DFT results

crystal  symmetry  system  experimental value  functional  remark  result
Sc4ZrCu5  P4/mmm  -  -  DFT-r2SCAN  -  density of states within about 0.2 eV of the Fermi level 0.789 states/eV per atom
TaWGe  P$\bar{6}$2m  (10$\bar{1}$0) slab, 6.1 Å film  -  DFT-HSE06  -  density of states within about 0.2 eV of the Fermi level 0.499 states/eV per atom
Zr$_{3}$Ta$_{2}$C$_{5}$  C2/m  -  -  AM05  -  density of states within about 0.2 eV of the Fermi level 0.247 states/eV per atom
ScVB$_{4}$  -  film, in (11$\bar{2}$0) orientation,, about 8 Å thick, with Lu for the outermost Sc  -  DFT-r2SCAN  -  density of states within about 0.2 eV of the Fermi level 0.299 states/eV per atom
Fe$_{2}$Ni$_{7}$  P$\bar{3}$1m  (0001) slab, 6.0 Å film  -  optB88-vdW  -  density of states within about 0.2 eV of the Fermi level 1.232 states/eV per atom; spin polarisation near the Fermi level -72.65 %; largest spin moment on one atom 2.634 μB
Hf3RhPd2Al3  -  (10-10) film, about 12 Å thick (on the ordered crystal's own axes), with Li for the outermost Pd  -  DFT-PBEsol  -  density of states within about 0.2 eV of the Fermi level 0.887 states/eV per atom
PtSeTe  C2/m  (010) surface, 8.0 Å film  -  mBEEF  -  density of states within about 0.2 eV of the Fermi level 0.601 states/eV per atom
K$_{3}$NiO$_{2}$  P4$_{2}$/mnm  (100) slab, 12.0 Å film  -  DFT-r2SCAN  -  density of states within about 0.2 eV of the Fermi level 0.354 states/eV per atom; spin polarisation near the Fermi level -98.66 %; largest spin moment on one atom 0.908 μB
NbAu$_{4}$  I4/mmm  (101) slab, 11.4 Å film  -  DFT-PBEsol  -  density of states within about 0.2 eV of the Fermi level 0.603 states/eV per atom
Y$_{4}$AsTe$_{3}$  I4/mmm  (100) slab, 12.0 Å film  -  r2SCAN+SOC  -  density of states within about 0.2 eV of the Fermi level 0.510 states/eV per atom
Mg6AuGa  I4/mmm  (100) surface, 4.9 Å film  -  AM05  doubtful  density of states within about 0.2 eV of the Fermi level 0.421 states/eV per atom
Hf$_{3}$Ta$_{2}$S$_{2}$Se$_{8}$  Cm  2D sheet, 2 layers  -  r2SCAN+rVV10  -  density of states within about 0.2 eV of the Fermi level 0.318 states/eV per atom
PdAu2Zn2  R-3m  (10-11) surface, 10.8 Å film  -  HISS  -  density of states within about 0.2 eV of the Fermi level 0.148 states/eV per atom
PrAgSb$_{2}$  P4/nmm  -  ordered moment = 2.95 μB (for Pr, give or take 0.1, at 1.4 K, by neutron diffraction, on a powder)  MS-PBEl  -  density of states within about 0.2 eV of the Fermi level 0.475 states/eV per atom; spin polarisation near the Fermi level 34.85 %; largest spin moment on one atom 1.950 μB
NbPtS$_{2}$Se$_{2}$  Pm  2D sheet, 1 layer  -  DFT-PBEsol  -  density of states within about 0.2 eV of the Fermi level 0.588 states/eV per atom
MoPtPdNi  P4mm  (110) slab, 5.7 Å film  -  EV93  -  density of states within about 0.2 eV of the Fermi level 1.008 states/eV per atom